Calculated properties

When C10H10Cl4N2Pt (space group No. 12) (at 1.5 gigapascals) is calculated with r2SCAN+rVV10, the V/N is 10.7 Å3/atom. When C10H10Cl4N2Pt (C2/m) at ambient pressure is measured, the volume is 11.74 Å³/atom (173 K, diffraction).
When C18H12Br4 (space group No. 2) is calculated with HSE06+D3(BJ), the V/N is 12.7 Å3/atom.
When alpha-MoB2 ((11-20) in-plane biaxial strain of +3%) is calculated with optB88-vdW, the V/N is 9.3 Å3/atom. As measured, unstrained MoB2 (P6/mmm) has a volume of 8.27 Å³/atom (diffraction).
When ZnMnPb2O2SeS (space group No. 156) is calculated with r²SCAN, the V/N is 20.6 Å3/atom.
We ran PET-OMat-S (machine-learned potential) on Ni5Ru3 (space group No. 65) and found that its V/N is 12.0 Å3/atom.
We ran HSE on MgSn (space group Pm-3m) and found that its V/N is 23.9 Å3/atom.
We ran r²SCAN on Al3RuNi (space group No. 65) and found that its V/N is 13.1 Å3/atom.
We ran MS-B86bl on GaAgTi (space group No. 194) and found that its V/N is 16.3 Å3/atom.
When AlGaSe3 (space group No. 36) (uniaxial strain ε = +1% along [001]) is calculated with PET-OMat-S+D3(BJ) (machine-learned potential), the V/N is 23.4 Å3/atom.
We ran WC on CuPt (space group No. 5) and found that its V/N is 13.5 Å3/atom.
When Fe4Ti3Mg (space group No. 166) is calculated with GGA-PBEsol, the V/N is 12.5 Å3/atom.
When AlB5N6 (space group No. 156) (at 6 gigapascals) is calculated with PET-OMat-S (machine-learned potential), the V/N is 6.6 Å3/atom.
When Na2AgAuTe2 (space group Amm2) is calculated with GGA-PBEsol, the V/N is 25.9 Å3/atom.
When Fe4W (space group No. 87) is calculated with GGA-PBEsol (remark: doubtful), the V/N is 11.1 Å3/atom.
When ZrGeSiN4 (space group No. 74) ((001) in-plane biaxial strain of -0.5%) is calculated with GGA-PBEsol, the V/N is 10.6 Å3/atom.
We ran r²SCAN on CaRuCuSi2 (space group I-4m2) (-0.5% biaxial strain in the (001) plane) and found that its V/N is 16.2 Å3/atom.
When AuAgCu8 (space group No. 10) is calculated with r²SCAN, the V/N is 12.9 Å3/atom.
When MnZr2 (space group No. 139) is calculated with MACE-MPA-0 (machine-learned potential), the V/N is 18.6 Å3/atom.
When In2Ga3P5 (space group Cm) is calculated with HSE, the V/N is 22.3 Å3/atom.
When PtLaCd2 (space group No. 63) is calculated with r2SCAN+SOC, the V/N is 23.3 Å3/atom.
We ran GGA-PBEsol on AlNiNbTa (space group No. 216) and found that its V/N is 15.2 Å3/atom.
We ran HSE on SnPbO3 (space group No. 148) (at 10 gigapascals) and found that its V/N is 14.5 Å3/atom. As measured, SnPbO3 (Fd-3m) at ambient pressure has a volume of 15.39 Å³/atom (diffraction).
When Ti6PtIn (space group Pm-3) (at 6 GPa) is calculated with GGA-PBEsol, the V/N is 15.7 Å3/atom.
When NiCo10Fe (space group No. 25) (at 15 gigapascals) is calculated with PET-OMat-S (machine-learned potential), the V/N is 9.7 Å3/atom.